Simulation summary

When MoWS4 (P-6m2, #187) is calculated with GW (G0W0@PBE), the computed band gap is 1.3 eV. In the lab, MoWS4 (alloy, P63/mmc) shows a band gap of 1.4 eV (photoluminescence at ambient conditions). We ran DFT (LDA) on AlIn3Cu4O8 (P2/m, #10) and found that its computed band gap is 0.4 eV. We ran hybrid DFT (HSE06) on SnHfSr2O6 (I4/m, #87) and found that its computed band gap is 5.9 eV. We ran DFT (PBEsol) on BiSb (R3m, #160) (remark: doubtful: the gap is so narrow that the bands may be crossed or inverted) and found that its computed band gap is 0.0 eV. We ran PBE0@PBE on K2SbNbO6 (Pmm2, #25) and found that its computed band gap is 3.1 eV. We ran DFT (r2SCAN) on a two-dimensional structure of ZrSe2 and found that its computed band gap is 0.9 eV. We ran DFT (PBEsol) on ZnPdPt3Co3 (P4mm, #99) and found that its computed band gap is 0.0 eV. When Zn2SSe (R3m) is calculated with DFT (PBEsol), the computed band gap is 1.2 eV. When HfSnO4 (P-3m1) (+2% biaxial strain in the (0001) plane) is calculated with DFT (LDA), the computed band gap is 1.8 eV. When BaSb2O6 (P-31m, #162) is calculated with HSE06@PBE, the computed band gap is 4.7 eV. When Al3InO6 (Cm, #8) (biaxially strained by +0.8% in the (001) plane) is calculated with BLYP, the computed band gap is 3.4 eV. When HfSiC2 (P3m1, #156) is calculated with r²SCAN0, the computed band gap is 2.8 eV.